First-principles data

| Compound | Symmetry | Case | Functional | Remark | Result | expt. |
|---|---|---|---|---|---|---|
| ordered PtS0.25Se1.75 | #6 | - | rev-vdW-DF2 | - | volume per atom 20.3 Å³/atom | - |
| (10-10)-oriented Pb3SeTe2 surface | #164 | 15.5 Å thick film | DFT-PBEsol | - | theoretical smallest direct gap 0.515 eV | - |
| ordered Pt2Si0.75Ge0.25 | #123 | - | r2SCAN+D3(BJ)-ATM | - | theoretical electronic band gap 0.00 eV | - |
| Nb2C (niobium hemicarbide) | #164 | at a (0001) biaxial strain of -1% | DFT-PBEsol | - | near-Fermi-level density of states (DOS, window half-width ≈ 0.4 eV) 0.487 states/eV per atom | - |
| ordered Sn0.25Si0.75 | #115 | Sn-site Bi (Bi_Sn), 1-in-8 replacement | DFT-PBEsol | - | cell parameter a 4.021 angstrom; c-axis length 5.773 angstrom; mean dopant-site bond length (CN = 4) 2.668 angstrom; change in average atomic volume 0.395 % | - |
| CdSnP2 (cadmium tin diphosphide) | #160 | Cd-site Sb (Sb_Cd), 1-in-7 replacement | DFT-PBEsol | - | substitution energy E_sub 1.07 eV | - |
| (010)-oriented ordered In0.8Ga0.2Sb surface | #8 | 9.3 Å thick film | PET-MAD-S 1.6 (machine-learned potential) | - | surface energy 0.47 J/m² | - |
| (10-10)-oriented Ta2NbC3 surface | #164 | 10.9 Å thick film | DFT (LDA) | doubtful: it includes the strain energy of another functional's geometry | surface energy 3.99 J/m² | - |
| Zr2GaBi | #38 | - | PET-OMat-S (machine-learned potential) | - | E_form -0.33 eV atom⁻¹ | - |
| Co7Al9 | #221 | Al-site In (In_Al) (next to 7 Al and 7 Co), 1-in-18 replacement | DFT-PBEsol | - | substitution energy E_sub 1.77 eV | - |
| (111)-oriented Ag3Pt surface | #221 | 4.6 Å thick film | DFT (LDA) | - | work function 5.32 eV | - |
| (001)-oriented orthorhombic strontium hafnium oxide surface | #62 | 5.7 Å thick film | DFT-PBE | - | ionization energy 5.21 eV | - |
| (10-10)-oriented wurtzite magnesium telluride surface | - | 12.0 Å thick film | DFT-PBE | - | ionization energy 5.81 eV | - |
| ordered GaSe0.5S0.5 | #186 | - | SevenNet-0+D3(BJ) (machine-learned potential) | - | volume per atom 23.2 Å³/atom | - |
| R8 germanium | - | substitutional C dopant (C_Ge) (site 1 of 2), 1-in-32 replacement | DFT-PBE | - | near-Fermi-level density of states (DOS, window half-width ≈ 0.4 eV) 0.158 states/eV per atom | - |
| RuO2 (ruthenia) | #136 | neutral interstitial C (C_i), calculated in a cell of 24 atoms | DFT-PBE | - | near-Fermi-level density of states (DOS, window half-width ≈ 0.4 eV) 0.567 states/eV per atom | - |
| InGa4Sb5 | R3m | (11-20) surface, 4.4 Å film | DFT-PBEsol | - | electron affinity 3.89 eV | - |
| TiTaO4 | #14 | - | DFT-r2SCAN | - | near-Fermi-level density of states (DOS, window half-width ≈ 0.4 eV) 0.314 states/eV per atom; spin polarisation of the electronic states near the Fermi level 72.70 %; largest single-site spin moment (m_max) 0.586 μ_B | - |
| (11-20)-oriented NiPd surface | #166 | 7.9 Å thick film | DFT (LDA) | - | work function 5.10 eV | - |
| (11-20)-oriented ordered Cd0.5Hg0.5S0.5Te0.5 surface | #160 | 8.7 Å thick film | DFT-PBE | - | electron affinity 4.38 eV | - |
| YNbO4 (yttrium orthoniobate) | #4 | (100) surface plane, 5.1 Å thick film | HSE03 | - | theoretical smallest direct gap 4.051 eV | bulk YNbO4 (C2/c): band gap 4.4 eV (transmittance) |
| (110)-oriented B1 rubidium bromide surface | - | 14.5 Å thick film | PBE+D3 | - | electron affinity 1.65 eV | - |
| ordered Mg0.5Zn0.5Sn0.5Ge0.5O3 | #146 | - | DFT-r2SCAN | - | average electron effective mass 0.28 m0 | - |
| (11-20)-oriented GeSi2 surface | #156 | slab thickness 7.9 Å, H-passivated | DFT-r2SCAN | - | theoretical smallest direct gap 1.482 eV | - |